Task: estimate the HSE06 result for KSrP [Pnma].
Answer: theoretical band gap 2.2 eV

Q: What does HSE06 give for Ba3Al2O5F2 [I4/mmm]?
A: The theoretical band gap is 4.8 eV.

Q: What does HSE06+D3 give for Li2B2Se5 [C2/c]?
A: The theoretical band gap is 2.5 eV.

Task: estimate the HSE06 result for LiAlSe2 [Pna21].
Answer: theoretical band gap 4.2 eV
Experimentally, LiAlSe2 (Pna21) has a band gap of 3.6 eV (powder, optical band gap).

Task: estimate the r2SCAN+rVV10 result for La3SnSi [Cmcm].
Answer: theoretical band gap 0.0 eV

Q: What does r²SCAN give for ZrCrMn [Pm]?
A: The theoretical band gap is 0.0 eV.

Q: What does an optimally tuned hybrid give for B1 calcium oxide?
A: The theoretical band gap is 6.4 eV.
In the lab, it shows a band gap of 7.03 eV.

Task: estimate the HSE06 result for SbSe2 [C2/m].
Answer: theoretical band gap 1.3 eV

Q: What does G0W0 with spin-orbit coupling give for BiInS [C2/m]?
A: The theoretical band gap is 0.4 eV.

Task: estimate the G0W0 with spin-orbit coupling result for Sb2TeSe2 [R-3m].
Answer: theoretical band gap 0.5 eV

Task: estimate the DD-RSH-CAM result for KScSiO4 [Pnma].
Answer: theoretical band gap 8.2 eV

Q: What does HSE06 give for pyrite-type cobalt phosphosulfide?
A: The theoretical band gap is 2.1 eV.
When CoPS (pyrite-type derivative, tetragonal) is measured, the band gap is 0.4 eV (298 K).

Task: estimate the HSE06 result for Na8As2Te [Immm].
Answer: theoretical band gap 0.9 eV

Q: What does HSE06 give for Ba3NiO4 [Pnnm]?
A: The theoretical band gap is 3.2 eV.

Q: What does r²SCAN give for SrCa2MgSi2O8 [P-3]?
A: The theoretical band gap is 5.9 eV.

Q: What does HSE06 give for MgPtO3 [R3c]?
A: The theoretical band gap is 2.8 eV.

Task: estimate the HSE06 result for GeI3 [R-3].
Answer: theoretical band gap 2.6 eV

Task: estimate the r²SCAN result for Ti4CuBi2 [I4/mcm].
Answer: theoretical band gap 0.0 eV

Task: estimate the DD-r2SCANH result for minyulite (KAl2(PO4)2F·4H2O).
Answer: theoretical band gap 9.8 eV

Q: What does HSE06 give for K6SrBr8 [Fm-3m]?
A: The theoretical band gap is 5.7 eV.

Q: What does G0W0 with spin-orbit coupling give for Sr2CdTeO6 [C2/m]?
A: The theoretical band gap is 4.1 eV.
In experiments on Sr2CdTeO6 (P21/c), the band gap is 3.8 eV (powder, diffuse reflectance).

Task: estimate the HSE06 result for PbGa2Br4 [Cmmm].
Answer: theoretical band gap 1.8 eV

Q: What does r²SCAN give for galena (lead sulfide)?
A: The theoretical band gap is 0.7 eV.
As measured, it has a band gap of 0.41 eV (direct).

Task: estimate the HSE06 result for CuZn2AlTe4 [I-42m].
Answer: theoretical band gap 2.2 eV